formula & space group & case & observed & functional & calculated band gap [eV] \\
\hline
tetragonal Sr$_4$AsBiO & I4mm, #107 & - & - & PBEsol+D3 & 1.11 \\
trigonal TiSi$_3$C$_4$ & P3m1, #156 & - & - & hybrid DFT (HSE06) & 1.68 \\
tetragonal ScAu$_4$ & I4/m, #87 & +2.4% [110] uniaxial strain, lateral dimensions fixed & - & hybrid DFT (HSE06) & 0.00 \\
tetragonal Cs$_2$ZnGeTe$_4$ & I$\bar{4}$2m, #121 & in the Cs$_2$ZnSnTe$_4$ lattice & - & hybrid DFT (HSE06) & 1.57 \\
tetragonal MoNi$_3$Zn$_2$ & P4/mmm, #123 & - & - & LAK & 0.00 \\
BeAg2GeS4 & I-42m, #121 & in the BeAg2SnS4 lattice & - & DD-r2SCANH+SOC & 2.00 \\
monoclinic ordered Mg$_{0.6}$Cd$_{0.4}$O & C2/m, #12 & - & - & hybrid DFT (HSE06) & 3.00 \\
Hf$_2$CSn MAX phase & P6$_3$/mmc, #194 & applied [1$\bar{1}$00]–[0001] shear of +4.5% & - & DFT (r2SCAN) & 0.00 \\
orthorhombic PdAuIn & Imma, #74 & in the NiAuIn lattice & - & BLYP & 0.00 \\
orthorhombic Sc$_3$Hf$_2$AlRh$_6$ & Immm, #71 & (010) in-plane biaxial strain of -3.6% & - & DFT (LDA) & 0.00 \\
trigonal MgGeN$_2$ & P3m1, #156 & uniaxially strained by -2% along [0001] & MgGeN2 (Pna21): band gap 4.28 eV (film, optical transmittance) & hybrid DFT (HSE06) & 1.48 \\
hexagonal HfV$_2$B$_6$ & P6/mmm, #191 & - & - & MS2 & 0.00 \\
cubic Y$_6$AlGaN$_2$ & Fm$\bar{3}$m, #225 & applied [110]–[001] shear of +4.5% & - & DFT-PBEsol & 0.00 \\
cubic Sc$_3$Pb & Pm$\bar{3}$m, #221 & - & - & hybrid DFT (HSE06) & 0.00 \\
cubic MgYAuGa & F$\bar{4}$3m, #216 & - & - & M11-L & 0.00 \\
ZnMoO4 & P21/c & -1.5% biaxial strain in the (001) plane & unstrained ZnMoO4 (wolframite, P2/c): band gap 3.22 eV & HISS & 6.53 \\
monoclinic BeZn$_3$Se$_4$ & Pm, #6 & (010) in-plane biaxial strain of +0.8% & - & optB88-vdW & 1.61 \\
Hf3PbO8 & Immm & - & - & optB86b-vdW & 1.41 \\
tetragonal Si$_2$C$_3$ & I$\bar{4}$m2, #119 & at p = 2.5 GPa & - & hybrid DFT (HSE06) & 2.10 \\
tetragonal MgYScPt$_2$ & I$\bar{4}$m2, #119 & (001) in-plane biaxial strain of +1.5% & - & N12-SX & 0.00 \\
tetragonal ordered Al$_{0.5}$In$_{0.5}$Se & P4/mmm, #123 & - & - & hybrid DFT (HSE06) & 0.00 \\
tetragonal SrZnGeS$_4$ & I$\bar{4}$, #82 & - & SrZnGeS4 (orthorhombic, Fdd2): band gap 3.63 eV & DD-RSH-CAM & 4.04 \\
orthorhombic BaPbLu$_4$O$_8$ & Amm2, #38 & +3% biaxial strain parallel to (001), zero out-of-plane strain & - & DD-PBE0+SOC & 4.39 \\
orthorhombic In$_4$GaP$_4$Sb & Imm2, #44 & at p = 1.5 GPa & - & GW (G0W0 from r2SCAN) & 0.94 \\